Calculated properties

Compound; Symmetry; System; Theory; Remark; Highest-frequency Γ mode without LO–TO splitting [cm^-1]; experiment
α-aluminium fluoride; -; -; PET-MAD-S 1.6+D3(BJ) (machine-learned potential); without LO-TO splitting; 693; -
W4Nb; R-3m, rhombohedral; -; GGA-PBEsol; without LO-TO splitting; 254; -
B1 sodium bromide; -; -; GGA-PBE; without LO-TO splitting; 121; NaBr (Fm-3m): highest zone-centre phonon = 135 cm⁻¹ (film, far-infrared transmission)
TiMoCo6; P-6m2, hexagonal; -; r²SCAN; without LO-TO splitting; 316; -
InBP2; P3m1; on the lattice of GaBP2; PET-OMAD-S (machine-learned potential); without LO-TO splitting; 808; -
ZrSiC2; P3m1, trigonal; -; GGA-PBEsol; without LO-TO splitting; 765; -
rock-salt SrO; Fm-3m; at 6 GPa; GGA-PBEsol; without LO-TO splitting; 240; SrO (Fm-3m) at ambient pressure: highest zone-centre phonon = 227 cm⁻¹ (infrared dielectric response)
ScAg2Ga; Fm-3m, cubic; -; PET-OMAD-S (machine-learned potential); without LO-TO splitting; 215; -